We ran hybrid DFT (HSE06) on orthorhombic LaScO₃ (space group Pnma, orthorhombic) and found that its theoretical least direct gap is 5.85 eV. When LaScO3 (Pnma) is measured, the band gap is 6.0 eV (onset of optical conductivity).

When orthorhombic La₄O₄Se₃ (space group Amm2, orthorhombic) is calculated with HSEsol, the theoretical least direct gap is 2.37 eV, the theoretical band gap with spin-orbit coupling is 2.33 eV, the density is 6.32 g/cm³ and the energy above competing phases is -34 meV/atom. In the lab, La4O4Se3 (Amm2) shows a band gap of 1.89 eV (diffuse reflectance), a band gap of 1.9 eV (powder, diffuse reflectance) and a density of 6.1 g/cm³ (single crystal, X-ray diffraction).

We ran hybrid DFT (HSE06) on monoclinic AgGeSiP₃ (space group Cc, monoclinic) and found that its theoretical least direct gap is 0.88 eV, its theoretical band gap with spin-orbit coupling is 0.57 eV, its density is 4.15 g/cm³ and its energy above competing phases is 32 meV/atom.

When Al4SnSb2Te (space group I-42m) is calculated with hybrid DFT (HSE06), the theoretical least direct gap is 1.74 eV and the theoretical band gap with spin-orbit coupling is 1.43 eV.

When trigonal barium bismuth oxide BaBi₂O₆ (space group P3̄1m, trigonal) is calculated with hybrid DFT (HSE06), the theoretical least direct gap is 2.99 eV, the theoretical band gap with spin-orbit coupling is 2.98 eV, the density is 6.94 g/cm³ and the energy above competing phases is -11 meV/atom. In experiments on it, the optical gap is 2.6 eV (diffuse reflectance).

When monoclinic MnGeI₄ (space group C2/m, monoclinic) is calculated with hybrid DFT (HSE06), the theoretical least direct gap is 2.93 eV.

We ran hybrid DFT (HSE06) on trigonal strontium zinc phosphide SrZn₂P₂ (space group P3̄m1, trigonal) and found that its theoretical least direct gap is 1.74 eV, its theoretical band gap with spin-orbit coupling is 1.48 eV, its density is 4.49 g/cm³ and its energy above competing phases is -103 meV/atom. Measurements on it find a smallest direct gap of 1.89 eV (powder, diffuse reflectance) and a band gap of 1.7 eV (powder, diffuse reflectance).

We ran hybrid DFT (HSE06) on tetragonal CaSb₂S₂F₄ (space group I4/mmm, tetragonal) and found that its theoretical least direct gap is 2.43 eV.

When orthorhombic Ga₂GeO₄(OH)₂ (space group Pna2₁, orthorhombic) is calculated with hybrid DFT (HSE06), the theoretical least direct gap is 4.86 eV.

When hexagonal strontium copper phosphide SrCuP (space group P6₃/mmc, hexagonal) is calculated with r²SCANh, the theoretical least direct gap is 1.28 eV, the theoretical band gap with spin-orbit coupling is 0.44 eV, the density is 4.87 g/cm³ and the energy above competing phases is -145 meV/atom.

When orthorhombic K₂SiN₂ (space group Ibam, orthorhombic) is calculated with hybrid DFT (HSE06), the theoretical least direct gap is 3.53 eV.

When orthorhombic Mg₂PN₃ (space group Cmc2₁, orthorhombic) is calculated with DFT (r2SCAN), the theoretical least direct gap is 5.01 eV.

When Ag2Ga2Se3S (space group C2) is calculated with hybrid DFT (HSE06), the theoretical least direct gap is 1.65 eV and the theoretical band gap with spin-orbit coupling is 1.61 eV.

When rhombohedral lanthanum gold oxide LaAuO₂ (space group R3̄m, rhombohedral) is calculated with hybrid DFT (HSE06), the theoretical least direct gap is 3.82 eV.

When Ca2PtN2 (space group Immm) is calculated with hybrid DFT (HSE06), the theoretical least direct gap is 1.54 eV and the theoretical band gap with spin-orbit coupling is 0.67 eV.

When orthorhombic barium copper oxide Ba₂CuO₃ (space group Immm, orthorhombic) is calculated with r²SCAN+U, the theoretical least direct gap is 1.54 eV.